When SrPdBr6 (R-3) is calculated with HSE06, the energy of formation is -1.0 eV per atom.
When AgSnBi (P-43m) is calculated with OFR2 (remark: doubtful: it includes the strain energy of another functional's geometry), the energy of formation is 0.1 eV per atom.
We ran r2SCAN on ordered Mg₀.₁Zn₀.₃Cd₀.₆S₀.₂Te₀.₈ (P1, no. 1) and found that its energy of formation is -0.7 eV per atom.
In the lab, CoSi (P213) shows a formation enthalpy of -100 kJ/mol (298 K). We ran PBEsol on epsilon-CoSi and found that its energy of formation is -0.7 eV per atom.
When Ga₂Cr₅Ti (P4̄m2, no. 115) is calculated with MS-PBEl (remark: doubtful: it includes the strain energy of another functional's geometry), the energy of formation is 0.0 eV per atom.
We ran optB88-vdW on AlWTiC (P3̄m1, no. 164) (remark: doubtful: it includes the strain energy of another functional's geometry) and found that its energy of formation is -0.4 eV per atom.
We ran vdW-DF2 on PbHgTe2 (Amm2) (remark: doubtful: it includes the strain energy of another functional's geometry) and found that its energy of formation is 0.0 eV per atom.
We ran RPA@r2SCAN on TiRhAgAl (I-4m2) and found that its energy of formation is -0.3 eV per atom.
When BaZn (Pnma) is calculated with AM05 (remark: doubtful: it includes the strain energy of another functional's geometry), the energy of formation is -0.1 eV per atom.
When Sr2BiTaO6 (Amm2) is calculated with MACE-MPA-0+D3(BJ) (machine-learned potential) (remark: doubtful: it relaxed to a cell whose proportions differ from the given one's by over 8%), the energy of formation is -2.6 eV per atom.
When Pt5Cu (P4/mmm) is calculated with SCAN (remark: doubtful: it includes the strain energy of another functional's geometry), the energy of formation is 0.0 eV per atom.
As measured, RbAuCl4 (C2/c) has a formation enthalpy of -614 kJ/mol, or -1.06 eV/atom (isoperibol solution calorimetry). We ran WC on RbAuCl4 (C2/c) (remark: doubtful: it includes the strain energy of another functional's geometry) and found that its energy of formation is -1.0 eV per atom.
We ran rev-vdW-DF2 on Ag₃Nb (Pm3̄m, no. 221) (remark: doubtful: it includes the strain energy of another functional's geometry) and found that its energy of formation is 0.6 eV per atom.
When In2GeO2 (I4/mmm) is calculated with r2SCAN, the energy of formation is -0.8 eV per atom.
When Mo₃TaS₈ (Imm2, no. 44) is calculated with rev-vdW-DF2, the energy of formation is -1.1 eV per atom.
When CuBa₂O₂F (R3̄m, no. 166) is calculated with HSE06, the energy of formation is -2.5 eV per atom.
We ran r2SCAN on Au₃Ge (Pm3̄m, no. 221) and found that its energy of formation is 0.2 eV per atom.
When Cu₇Al (P2/m, no. 10) is calculated with r2SCAN (remark: doubtful: it includes the strain energy of another functional's geometry), the energy of formation is -0.1 eV per atom.
When HfAu₂BaSe₄ (I222, no. 23) is calculated with PBEsol, the energy of formation is -0.9 eV per atom.
When Au₂MgCa₂ (Immm, no. 71) is calculated with HSE06, the energy of formation is -0.6 eV per atom.
When Cu₁₅Ni (P6̄m2, no. 187) is calculated with HSE06, the energy of formation is 0.0 eV per atom.
We ran r2SCAN+rVV10 on C₄H₆ (C2/m, no. 12) (remark: doubtful: it includes the strain energy of another functional's geometry) and found that its energy of formation is 0.0 eV per atom.
We ran HSE06 on Pt₃Ti₂ (Cmcm, no. 63) and found that its energy of formation is -1.1 eV per atom.
We ran SevenNet-l3i5 (machine-learned potential) on PdHf₂Si₂ (P4/mbm, no. 127) and found that its energy of formation is -0.9 eV per atom.
When Ni₇GeAs₂ (I4/mmm, no. 139) is calculated with SCAN, the energy of formation is -0.3 eV per atom.
We ran WC on InAg₄La (Cmmm, no. 65) (remark: doubtful: it includes the strain energy of another functional's geometry) and found that its energy of formation is -0.2 eV per atom.
When Rh₃MnO₈ (R3̄m, no. 166) is calculated with GAM (remark: doubtful: it includes the strain energy of another functional's geometry), the energy of formation is -0.5 eV per atom.
When ordered Hf₀.₅Ti₀.₅MoN (Pm, no. 6) is calculated with LDA, the energy of formation is -1.3 eV per atom.
We ran r2SCAN+D3(BJ)-ATM on La₂Mg₂Sb₂As (I4/mmm, no. 139) and found that its energy of formation is -1.0 eV per atom.
When Rh₂SrSiGe (P4/nmm, no. 129) is calculated with WC (remark: doubtful: it includes the strain energy of another functional's geometry), the energy of formation is -0.8 eV per atom.
As measured, FeTiO3 (R-3) has a formation enthalpy of -1246.4 kJ/mol (298 K). When FeTiO₃ (R3̄c, no. 167) is calculated with r2SCAN (remark: not the ground state), the energy of formation is -2.3 eV per atom.
When AuRhO2 (R-3m) is calculated with PBEsol (remark: doubtful: two programs disagree under PBEsol), the energy of formation is -0.6 eV per atom.